First-principles data

- Ag5Al7 in Pm: GGA-PBEsol density of states within about 0.4 eV of the Fermi level 0.314 states/eV per atom
- CsMgBi (100) surface in P4/nmm, slab thickness = 5.0 Å: HSE12s electron affinity 1.49 eV
- PtBiSb in P213, (001) surface, 9.9 Å film: r²SCAN surface energy 0.67 J/m²
- NiCuS4 in C2/c, freestanding sheet, number of layers: 2: rVV10 cleavage energy 0.38 J/m²
- Ta3WMo2 in P4/mmm: rev-vdW-DF2 density of states within about 0.2 eV of the Fermi level 0.698 states/eV per atom
- GaAl5P5As in Pm: DD-r2SCANH computed widest gap near the Fermi level 2.370 eV, computed gap between filled and empty levels 2.370 eV
- CaCoPdGe2 in I-4m2, neutral Pd vacancy, 25-atom cell: r2SCAN+rVV10 density of states within about 0.4 eV of the Fermi level 0.509 states/eV per atom, spin polarisation near the Fermi level -4.14 %, net spin moment of the cell 4.745 μB, largest spin moment on one atom 1.312 μB
- thortveitite-type scandium disilicate, Na substitutional on Sc, 1-in-6 replacement: r2SCAN+rVV10 net spin moment of the cell 2 μB, largest spin moment on one atom 0.282 μB
- TiNb2C2 in C2/c: SG4 (remark: doubtful: it includes the strain energy of another functional's geometry) formation energy -0.69 eV per atom
- MgCdZn2Se4 (010) surface in Cm, slab thickness = 6.2 Å: PET-OMat-S (machine-learned potential) surface energy 0.34 J/m²
- Pb4SnS5 (110) surface in I4/m, slab thickness = 13.1 Å: r²SCAN computed band gap 1.42 eV [lab value: bulk Pb0.8Sn0.2S (alloy, Pnma): band gap 1.22 eV (295 K, diffuse reflectance)]
- BaAgSn (100) surface in P4/nmm, slab thickness = 4.9 Å: BEEF-vdW work function 3.03 eV
- Nb2MnPd in P4/mmm, Cu substituting for Pd, 1 in 8: r2SCAN+rVV10 density of states within about 0.4 eV of the Fermi level 0.726 states/eV per atom
- FeCoNi2 in P-3m1: EV93 computed band gap 0.00 eV
- TaNbC2 in P-6m2, neutral C interstitial, 32-atom cell: r²SCAN density of states within about 0.4 eV of the Fermi level 0.335 states/eV per atom
- PdAuIn2 (110) surface in Fm-3m, slab thickness = 7.0 Å: rev-vdW-DF2 work function 4.68 eV